First-principles data

Cl7Cs3Sn2 (space group I4/mmm) | r2SCAN+rVV10 | n(Cs 5p) per atom summed over filled states: 6.0 | band center ε_5p − E_VBM of occupied Cs states: -9.06 eV | n(Sn 5s) per atom summed over filled states: 1.9 | band center ε_5s − E_VBM of occupied Sn states: -5.82 eV | n(Sn 5p) per atom summed over filled states: 1.4 | n(Cl 3p) per atom summed over filled states: 5.6
Ca2CrFeO5 (space group Pnma) | r2SCAN+U | splitting between the top valence band and the next same-spin band: 0.00 eV
orthorhombic Cs2O4S | hybrid DFT (HSE06) | calculated band gap: 7.02 eV
rhombohedral EuFO | DFT (r2SCAN) | n(Eu 5d) per atom summed over filled states: 1.1 | band center ε_5d − E_VBM of occupied Eu states: -3.18 eV | n(Eu 4f) per atom summed over filled states: 6.2 | band center ε_4f − E_VBM of occupied Eu states: -1.04 eV | n(O 2p) per atom summed over filled states: 4.8 | band center ε_2p − E_VBM of occupied O states: -1.86 eV
GaScZr (space group I4mm) | DFT (r2SCAN) | nearest-neighbour Sc–Ga distance: 2.93 Å | nearest-neighbour Zr–Ga distance: 2.94 Å
BaBr8CsFe2 (space group P1) | r2SCAN+U+rVV10 shifted to the HSE06 gap | refractive index at 589 nm in a direction 18° from the b axis: 1.91 | index of refraction at 589 nm along a principal axis tilted 23° from a: 1.96 | index of refraction at 589 nm for light polarized 15° from the c-axis: 2.01
In5S12Tb3 (space group P21/m) | DFT (r2SCAN) | formation energy from the elements: -1.38 eV atom⁻¹
F12Hg3Rb5 (space group P-62m) | DFT (r2SCAN) | net magnetization: 0.05 Bohr magnetons per atom
Y2SnSe (space group I41/amd) | r2SCAN+rVV10 | Drude plasma frequency: 2.12 eV | rms electron group velocity at EF: 5.28 ×10⁵ m/s | ρ·λ: 60.3 ×10⁻¹⁶ Ω m² | minimum plasma frequency: 2.07 eV | maximum Drude plasma frequency: 2.20 eV | ρλ product along the best axis: 55.6 ×10⁻¹⁶ Ω m²
CaSe3Sn (space group R-3) | hybrid DFT (HSE06) | calculated band gap: 1.61 eV
Pt6VZr (space group P4/mmm) | DFT (r2SCAN) | density of states at the Fermi energy: 0.47 per eV per atom
Li2MgO8Pd3 (space group R-3m) | DFT (r2SCAN) | hole effective mass in the ab plane: 4.8 m0 | hole effective mass along the c axis: 3.2 m0
Y2Pt4In3Sn (space group P-4m2) | DFT (r2SCAN) | DOS at EF with SOC: 0.33 per eV per atom
Br2Cl4Rb2Te (space group I4/m) | hybrid DFT (HSE06) | calculated band gap: 2.86 eV
padmaite (BiPdSe) | DFT (r2SCAN) (remark: metallic, and in good metals electrons carry most of the heat) | carrier thermal conductivity at 300 K according to the Wiedemann–Franz law: 15 W/mK | ratio of bulk to shear moduli (K/G): 2.82 | longitudinal elastic wave velocity (vl): 3.65 km s⁻¹ | transverse acoustic velocity: 1.79 km s⁻¹ | vm: 2.01 km s⁻¹ | Debye temperature TD: 211 K | theoretical minimum κL: 0.50 W/mK [experimental value: Debye temperature 186 K (calorimetric, low-temperature heat capacity)]
Ba3O7Sb2 (space group I4/mmm) | DFT (r2SCAN) (remark: metallic, and in good metals electrons carry most of the heat) | ratio of bulk to shear moduli (K/G): 2.02 | longitudinal elastic wave velocity (vl): 5.39 km s⁻¹ | transverse acoustic velocity: 2.94 km s⁻¹ | vm: 3.28 km s⁻¹ | Debye temperature TD: 384 K | theoretical minimum κL: 0.97 W/mK
AgNTe2 (space group Cmmm) | r2SCAN+rVV10 | optical absorption per unit volume of a small spherical particle in water between 400 and 700 nm: 37 μm²/μm³ | optical absorption per unit volume of a small spherical particle in water between 700 and 1350 nm: 4.9 μm²/μm³
ClP7Sr2 (space group C2/c) | r2SCAN+rVV10 | formation energy from the elements: -0.93 eV atom⁻¹
Ta3WRu2 (space group P4/mmm) | DFT (r2SCAN) | density of states at the Fermi energy: 0.54 per eV per atom
GaLaO3 (space group Imma) | DFT (r2SCAN) | electron effective mass m*: 0.45 m0
LaCdNpO6 (space group P-31c) | DFT (r2SCAN) | n(Np 6d) per atom summed over filled states: 1.7 | band center ε_6d − E_VBM of occupied Np states: -3.29 eV | n(Np 5f) per atom summed over filled states: 3.5 | band center ε_5f − E_VBM of occupied Np states: -1.98 eV | n(O 2p) per atom summed over filled states: 4.6 | band center ε_2p − E_VBM of occupied O states: -1.92 eV
PuMgSnH (space group P4/nmm) | DFT (r2SCAN) | formation energy from the elements: -0.51 eV atom⁻¹
C11H16N4O5 (space group P21) | r2SCAN+rVV10 | electron effective mass m*: 6.70 m0
C26H30N8NiS4 (space group P-1) | r2SCAN+rVV10 | electric field gradient (EFG) Vzz at nickel nuclei: -15.9 ×10²¹ V/m² | quadrupole asymmetry parameter for nickel: 0.59 | unsigned quadrupole coupling constant (QCC) of Ni: 62.1 MHz | highest nuclear quadrupole resonance frequency of nickel: 32.8 MHz
Br4LiMgTl (space group P21/m) | r2SCAN+rVV10 | ⟨q_Bader⟩(Li): 0.90 e | ⟨q_Bader⟩(Tl): 0.73 e | ⟨q_Bader⟩(Mg): 1.69 e | ⟨q_Bader⟩(Br): -0.83 e
MgSc3 (space group P4/mmm) | DFT (r2SCAN) | daylight transmittance of a 10 nm film: 33 % | width of the energy range where the principal components of Re ε differ in sign: 0.00 eV | average imaginary part of the interband relative permittivity (800–2500 nm): 33
MgTlSb (space group Pnma) | hybrid DFT (HSE06) | calculated direct band gap: 0.94 eV | calculated Eg (with SOC): 0.38 eV | calculated lowest direct bandgap including spin-orbit interaction: 0.81 eV
Pt2YZn2 (space group I4/mmm) | DFT (r2SCAN) | ε2^inter(3 eV): 10 | ε2^inter(5 eV): 6.8
InSc7 (space group Fm-3m) | DFT (r2SCAN) | ⟨q_Bader⟩(In): -2.45 e
BrI3V2 (space group C2/m) | r2SCAN+U+rVV10 | first-order pressure coefficient of the electronic gap: -58.4 meV/GPa | calculated derivative of the band gap with respect to ln V: 0.93 eV | calculated hydrostatic deformation potential of the lowest direct gap (dE/d ln V): 0.83 eV | logarithmic derivative of the magnetic moment with respect to volume: 0.03 | bulk modulus B: 16.0 GPa
CaGaNi4 (space group Cmmm) | DFT (r2SCAN) | density of states at the Fermi energy: 0.66 per eV per atom
Na3GeTe3 (space group P21/c) | r2SCAN+rVV10 | electric field gradient (EFG) Vzz at germanium nuclei: -3.81 ×10²¹ V/m² | quadrupole asymmetry parameter for germanium: 0.22 | unsigned quadrupole coupling constant (QCC) of Ge: 18.1 MHz | highest nuclear quadrupole resonance frequency of germanium: 3.00 MHz